DFT results

Sr<sub>2</sub>Ir<sub>3</sub>Ag (R-3m, rhombohedral) was studied in SG4, where its DOS near E<sub>F</sub> (about ±0.2 eV) equals 1.027 states/eV per atom.

NbPd<sub>6</sub>Sn (P4/mmm, tetragonal) was studied in DFT-PBEsol (remark: without LO-TO splitting), where its highest Γ-point phonon frequency equals 220 cm-1.

Within PET-OMAD-S+D3(BJ) (machine-learned potential), CS2 (R-3c) (remark: without LO-TO splitting) is found to have a highest Γ-point phonon frequency of 1562 cm-1. When CS2 (Cmce) is measured, the highest zone-centre phonon is 1530 cm⁻¹ (ATR infrared).

Mg<sub>4</sub>SeTe<sub>3</sub> (R3m, rhombohedral) (-0.8% biaxial strain parallel to (0001)) was studied in G0W0+BSE, where its 589 nm refractive index with excitonic contributions included equals 2.415.

BiAsSe<sub>2</sub>Te (P2<sub>1</sub>/m, monoclinic) (under an applied pressure of 3 GPa) was studied in HSE12s, where its calculated VBM–CBM gap equals 0.5 eV.

Ca<sub>2</sub>SnSb<sub>2</sub> (Immm, orthorhombic) was studied in r²SCAN+SOC, where its average volume per atom equals 29 Å³ per atom.

Within PBEsol0, Mg2HgZn3Te6 (P3m1) is found to have a calculated VBM–CBM gap of 2.0 eV.

Within DFT-HSE06, HfAuAl (P6<sub>3</sub>/mmc, hexagonal) is found to have a formation enthalpy of -0.6 eV/atom.

Within HISS, CoCu<sub>8</sub> (I4/mmm, tetragonal) (keeping the CoNi<sub>8</sub> lattice) is found to have a magnetic moment of 0.2 μ_B/atom.

Rb<sub>3</sub>Ag<sub>3</sub>Sb<sub>2</sub> (R-3m, rhombohedral) was studied in DFT-HSE06, where its calculated lowest direct band-gap energy E<sub>dir</sub> equals 1.909 eV.

SrGa<sub>2</sub>B<sub>2</sub>O<sub>7</sub> (R32, rhombohedral) was studied in DFT-r2SCAN, where its average volume per atom equals 15 Å³ per atom. Experimentally, SrGa2B2O7 (Cmcm) has a volume of 11.67 Å³/atom (diffraction).

Within MACE-MPA-0 (machine-learned potential), ZrNiGe<sub>2</sub> (P4/nmm, tetragonal) is found to have an incompressibility of 117 GPa.